revPBE gives Zr5CrN6 (space group Pmmm, No. 47) an electronic density of states near the Fermi level (within about 0.4 eV) of 0.323 states/eV per atom, a near-EF spin polarization of 7.35 % and a maximum local spin moment of 2.584 μ_B.
GGA-PBEsol predicts that Pb3HfZrRuO9 (space group P3m1, No. 156) has an electronic density of states near the Fermi level (within about 0.4 eV) of 0.228 states/eV per atom, a near-EF spin polarization of -69.06 % and a maximum local spin moment of 1.364 μ_B.
DFT-LDA gives Co4NiSi10 (space group R-3m, No. 166) (+1.5% shear strain between [1-100] and [0001]) an electronic density of states near the Fermi level (within about 0.4 eV) of 0.299 states/eV per atom.
GGA-PBE gives PtCoSi4 (space group R-3m, No. 166) (at 16 GPa) an electronic density of states near the Fermi level (within about 0.4 eV) of 0.205 states/eV per atom.
GGA-PBE gives hP12-WB2 (space group P63/mmc) (at 8 GPa) an electronic density of states near the Fermi level (within about 0.4 eV) of 0.265 states/eV per atom.
r²SCAN gives RbNb4O5F (space group P4/mmm) an electronic density of states near the Fermi level (within about 0.4 eV) of 0.201 states/eV per atom.
GGA-PBEsol gives LaGa3 (space group Pm-3m) an electronic density of states near the Fermi level (within about 0.4 eV) of 0.490 states/eV per atom, a GH of 35.65 GPa, a Hill-averaged Young's modulus of 91.06 GPa, an elastic constant C11 of 117.2 GPa, an elastic constant C12 of 43.56 GPa and an elastic constant C44 of 34.88 GPa.
r²SCAN gives TiVNbCo9 (space group P4mm, No. 99) an electronic density of states near the Fermi level (within about 0.4 eV) of 1.045 states/eV per atom.
r²SCAN gives Ta5HfN6 (space group P-62m) an electronic density of states near the Fermi level (within about 0.4 eV) of 0.131 states/eV per atom.
GGA-PBEsol predicts that Si3C2Ge (space group Cmc21) (at 4 GPa) (remark: doubtful) has an electronic density of states near the Fermi level (within about 0.4 eV) of 0.212 states/eV per atom.
GGA-PBE gives PdNi5 (space group R32, No. 155) (no spin) (remark: doubtful: the average over energy may be far from the value at the Fermi level itself, and can even change the other way) an electronic density of states near the Fermi level (within about 0.4 eV) of 2.242 states/eV per atom.
r²SCAN+D3(BJ) gives W3SnSe3Te5 (space group Pm, No. 6) an electronic density of states near the Fermi level (within about 0.4 eV) of 0.370 states/eV per atom.
GGA-PBEsol gives Chevrel-phase BaMo6S8 (-0.8% biaxial strain in the (0001) plane) (remark: doubtful) an electronic density of states near the Fermi level (within about 0.4 eV) of 0.468 states/eV per atom.
GGA-PBEsol gives Li2Cr3SeO8 (space group R-3m, No. 166) (remark: doubtful) an electronic density of states near the Fermi level (within about 0.4 eV) of 0.164 states/eV per atom and a near-EF spin polarization of 99.75 %.
r²SCAN+rVV10 predicts that CoCu5Sn6 (space group P-3m1) (+2% uniaxial strain along [1-100]) has an electronic density of states near the Fermi level (within about 0.4 eV) of 0.429 states/eV per atom.
GGA-PBE gives Co3NiSi8 (space group C2/m, No. 12) (+2.4% biaxial strain in the (100) plane, other dimensions held) an electronic density of states near the Fermi level (within about 0.4 eV) of 0.309 states/eV per atom and an average in-plane normal stress (+ tensile, − compressive) of 8.649 GPa.
DFT-LDA predicts that TaVO4 (space group P-421m, No. 113) (spins ferromagnetic) has an electronic density of states near the Fermi level (within about 0.4 eV) of 0.366 states/eV per atom, a near-EF spin polarization of 85.42 % and a maximum local spin moment of 1.673 μ_B.
DFT-LDA predicts that HfNbGe2O8 (space group I-4, No. 82) (remark: doubtful) has an electronic density of states near the Fermi level (within about 0.4 eV) of 0.229 states/eV per atom.
r²SCAN predicts that WMo7N8 (space group Cm) (at 3 GPa) has an electronic density of states near the Fermi level (within about 0.4 eV) of 0.376 states/eV per atom.
GGA-PBE predicts that Hf3NbFe8 (space group P3m1, No. 156) has an electronic density of states near the Fermi level (within about 0.4 eV) of 1.025 states/eV per atom, a near-EF spin polarization of -8.46 % and a maximum local spin moment of 1.761 μ_B.
r²SCAN predicts that beta-Fe2PO5 (+1.6% uniaxial strain along [001]) has an electronic density of states near the Fermi level (within about 0.4 eV) of 0.131 states/eV per atom, a maximum local spin moment of 3.898 μ_B, an E(ε) − E(0) of 1.264 meV/atom and a uniaxial stress (tension positive) of 2.523 GPa. As measured, unstrained Fe2PO5 (Pnma) has an ordered moment of 4.22 μB (for Fe, the larger of two iron sites, at 12.1 K).
GGA-PBEsol gives Co4B3 (space group C2/c, No. 15) (+1% uniaxial strain along [001]) an electronic density of states near the Fermi level (within about 0.4 eV) of 0.956 states/eV per atom, a near-EF spin polarization of -21.61 % and a maximum local spin moment of 0.300 μ_B.
GGA-PBEsol predicts that Pt4GeSi3 (space group Cm, No. 8) (+6.75% shear strain between [100] and [001]) has an electronic density of states near the Fermi level (within about 0.4 eV) of 0.253 states/eV per atom, an E(ε) − E(0) of 21.08 meV/atom and a shear stress τ of 6.488 GPa.
GGA-PBE predicts that NbZr2SiO8 (space group P-4m2, No. 115) (remark: doubtful) has an electronic density of states near the Fermi level (within about 0.4 eV) of 0.221 states/eV per atom.